| compound | symmetry | case | theory | result | experiment |
|---|---|---|---|---|---|
| Ga3Al3P2As4 | P3m1 | - | PET-MAD-S 1.6 (machine-learned potential) | frequency of the lowest Γ-point optical mode (negative values denote imaginary frequencies) 41.55 cm⁻¹ | - |
| SrIn4AgPd2 | Immm | - | DFT (PBEsol) | frequency of the lowest Γ-point optical mode (negative values denote imaginary frequencies) 50.06 cm⁻¹ | - |
| tetragonal Ti2MoNi | P4/mmm | - | EAM (force field) | frequency of the lowest Γ-point optical mode (negative values denote imaginary frequencies) 151.3 cm⁻¹ | - |
| triclinic Mg5CdS2Se2Te2 | P1 | in the unit cell of Mg5ZnS2Se2Te2 | r2SCAN meta-GGA | frequency of the lowest Γ-point optical mode (negative values denote imaginary frequencies) 44.59 cm⁻¹ | - |
| monoclinic TiTa4Mo | C2/m | -1.5% uniaxial deformation along [100] | r2SCAN meta-GGA | frequency of the lowest Γ-point optical mode (negative values denote imaginary frequencies) 105.0 cm⁻¹ | - |
| orthorhombic Pt2InZn | Pmmm | - | DFT-LDA | frequency of the lowest Γ-point optical mode (negative values denote imaginary frequencies) 70.81 cm⁻¹ | - |
| epsilon-Ti2N | - | +1.5% uniaxial deformation along [110] | HSE06 hybrid DFT | frequency of the lowest Γ-point optical mode (negative values denote imaginary frequencies) 69.59 cm⁻¹ | - |
| rhombohedral ordered GeS0.5Te0.5 | R3m | at 2 GPa | rVV10 | frequency of the lowest Γ-point optical mode (negative values denote imaginary frequencies) 61.48 cm⁻¹ | - |
| tetragonal La2RhZnC | P4/mmm | - | DFT (PBEsol) | frequency of the lowest Γ-point optical mode (negative values denote imaginary frequencies) 14.02 cm⁻¹ | - |
| ScInTe2 | P63/mmc | - | HSE06 hybrid DFT | frequency of the lowest Γ-point optical mode (negative values denote imaginary frequencies) 34.07 cm⁻¹ | - |
| GaAl2BN4 | I-42m | -3% biaxial strain in the (001) plane | r2SCAN meta-GGA | frequency of the lowest Γ-point optical mode (negative values denote imaginary frequencies) 272.9 cm⁻¹; lattice thermal conductivity at 300 K, averaged over x, y and z 103.5 W m⁻¹ K⁻¹; lattice thermal conductivity κ⊥ (normal to c) at 300 K 110.4 W m⁻¹ K⁻¹; lattice thermal conductivity parallel to c (300 K) 89.77 W m⁻¹ K⁻¹; κl,avg (300 K, no isotope scattering) 109.7 W m⁻¹ K⁻¹ | - |
| CdI2-type SnSe2 | - | - | r2SCAN+D3(BJ) | frequency of the lowest Γ-point optical mode (negative values denote imaginary frequencies) 122.7 cm⁻¹; lattice thermal conductivity at 300 K, averaged over x, y and z 6.986 W m⁻¹ K⁻¹; lattice thermal conductivity κ⊥ (normal to c) at 300 K 9.746 W m⁻¹ K⁻¹; κl,avg (300 K, no isotope scattering) 7.118 W m⁻¹ K⁻¹ | thermal conductivity 0.9 W/(m K) (single crystal, along c, 300 K, laser flash), thermal conductivity 6.9 W/(m K) (single crystal, in the basal plane, 300 K, laser flash) |
| trigonal Ga3PAs2 | P3m1 | - | DFT (PBEsol) | frequency of the lowest Γ-point optical mode (negative values denote imaginary frequencies) 55.62 cm⁻¹; lattice thermal conductivity at 300 K, averaged over x, y and z 32.30 W m⁻¹ K⁻¹; lattice thermal conductivity κ⊥ (normal to c) at 300 K 33.66 W m⁻¹ K⁻¹; lattice thermal conductivity parallel to c (300 K) 29.59 W m⁻¹ K⁻¹; κl,avg (300 K, no isotope scattering) 32.98 W m⁻¹ K⁻¹ | - |
| hexagonal ordered RbGaSi0.5Ge0.5 | P-6m2 | (0001) biaxial strain, ε∥ = +3%, ε⊥ = 0 | r2SCAN meta-GGA | frequency of the lowest Γ-point optical mode (negative values denote imaginary frequencies) 42.78 cm⁻¹ | - |
| rhombohedral RbOsF6 | R-3 | in the unit cell of KOsF6 | SevenNet-0 (machine-learned potential) | frequency of the lowest Γ-point optical mode (negative values denote imaginary frequencies) 70.64 cm⁻¹ | - |
| rhombohedral La4Mg3Ga | R-3m | +3% uniaxial deformation along [1-100] | r2SCAN meta-GGA | frequency of the lowest Γ-point optical mode (negative values denote imaginary frequencies) 59.34 cm⁻¹ | - |
| trigonal BaLaNi2P2 | P-3m1 | - | SevenNet-l3i5 (machine-learned potential) | frequency of the lowest Γ-point optical mode (negative values denote imaginary frequencies) 65.88 cm⁻¹ | - |
| tetragonal Os4Al3Si | P4/mmm | in the unit cell of Fe4Al3Si | DFT (PBEsol) | frequency of the lowest Γ-point optical mode (negative values denote imaginary frequencies) 106.7 cm⁻¹ | - |
| orthorhombic Nb7Cr | Cmmm | - | DFT (PBEsol) | frequency of the lowest Γ-point optical mode (negative values denote imaginary frequencies) 107.7 cm⁻¹ | - |
| rhombohedral InS | R-3m | biaxially strained by -1% in the (0001) plane | PET-OMAD-S+D3(BJ) (machine-learned potential) | frequency of the lowest Γ-point optical mode (negative values denote imaginary frequencies) 64.66 cm⁻¹ | - |
| orthorhombic NbMo4Si | Amm2 | - | PET-OMat-S (machine-learned potential) | frequency of the lowest Γ-point optical mode (negative values denote imaginary frequencies) 88.46 cm⁻¹ | - |
| orthorhombic ordered Sn0.375Si0.125Ge0.5 | Amm2 | - | SevenNet-0 (machine-learned potential) | frequency of the lowest Γ-point optical mode (negative values denote imaginary frequencies) 35.82 cm⁻¹ | - |
| tetragonal Pt5Au | P4/mmm | - | r2SCAN meta-GGA | frequency of the lowest Γ-point optical mode (negative values denote imaginary frequencies) 42.41 cm⁻¹ | - |
| tetragonal CdIn2S4 | I-42m | under +4.5% shear between [001] and [100] | DFT (PBEsol) | frequency of the lowest Γ-point optical mode (negative values denote imaginary frequencies) 66.65 cm⁻¹ | - |